DFT results

When Ag₂SnSe₃ (space group Cmc2₁) is calculated with r2SCAN+rVV10, the calculated band gap E_g is 0.17 eV. Experiment gives Ag2SnSe3 (phase not stated) a band gap of 0.84 eV (77 K, photoelectric gap, photoconductivity).
We ran r2SCAN+rVV10 on Fr5I3BrCl (space group P4mm) and found that its calculated band gap E_g is 4.08 eV.
We ran HSE06 hybrid DFT on zinc-blende ZnSe (space group F-43m) and found that its calculated band gap E_g is 2.42 eV. When it is measured, the band gap is 2.8 eV (cubic).
We ran HSE06 hybrid DFT on rock-salt caesium hydride (space group Fm3̄m) and found that its calculated band gap E_g is 3.22 eV. In the lab, it shows a band gap of 4.4 eV (at zero pressure).
We ran HSE06 hybrid DFT on Na2AgSb (space group Cmcm) and found that its calculated band gap E_g is 1.06 eV.
We ran r2SCAN meta-GGA on PmMg₁₅Pb₈ (space group F4̄3m) (remark: 4f levels left out) and found that its calculated band gap E_g is 0.00 eV.
We ran r2SCAN meta-GGA on Sn (elemental tin) (space group P4₃2₁2) and found that its calculated band gap E_g is 0.30 eV. When Sn (α (gray tin)) is measured, the band gap is 0.0 eV.
We ran HSEsol on SnBrCl (space group Pnma) and found that its calculated band gap E_g is 3.45 eV.
We ran HSE06 hybrid DFT on AgNiCl₃ (space group R3c) and found that its calculated band gap E_g is 3.39 eV.
When double perovskite Pr₂NiMnO₆ is calculated with r2SCAN+U (remark: 4f levels left out), the calculated band gap E_g is 1.88 eV.
We ran HSE06 hybrid DFT on Sr₂C₆(CO₃)Cl₂ (space group Amm2) and found that its calculated band gap E_g is 0.11 eV.
When brownmillerite-type Ca₂Co₂O₅ (space group Pnma) is calculated with r2SCAN+U, the calculated band gap E_g is 0.00 eV.
When Li11BiO8 (space group C2/m) is calculated with an optimally tuned hybrid with spin-orbit coupling, the calculated band gap E_g is 4.80 eV.
We ran r2SCAN meta-GGA on CoV2S4 (space group C2/m) (no spin) and found that its calculated band gap E_g is 0.00 eV.
When BaSr₂S₃ (space group P6₃/mmc) is calculated with HSE06 hybrid DFT, the calculated band gap E_g is 3.20 eV.
We ran r2SCAN meta-GGA on LaPtAsO₆ (space group P312) and found that its calculated band gap E_g is 2.86 eV.
We ran HSE06 hybrid DFT on Si₂As₂Te (space group Cc) and found that its calculated band gap E_g is 1.17 eV.
We ran HSE06 hybrid DFT on NaBeH3 (space group Pm-3m) and found that its calculated band gap E_g is 1.79 eV.
When 4H-carborundum is calculated with HSE06 hybrid DFT, the calculated band gap E_g is 3.14 eV. When it is measured, the band gap is 3.26 eV (4H polytype).
We ran r2SCAN meta-GGA on Ta₅Ge₃C (space group P6₃/mcm) and found that its calculated band gap E_g is 0.00 eV.
When La₃YTe₆ (space group R3̄c) is calculated with HSE06 hybrid DFT, the calculated band gap E_g is 1.48 eV.
We ran HSE06 hybrid DFT on rhombohedral holmium oxide fluoride (remark: 4f levels left out) and found that its calculated band gap E_g is 6.79 eV.
When ScAuCd (space group P6̄2m) is calculated with r2SCAN meta-GGA, the calculated band gap E_g is 0.00 eV.
We ran r2SCAN+rVV10 on K₂CdGe₅S₁₂ (space group P1) and found that its calculated band gap E_g is 2.53 eV.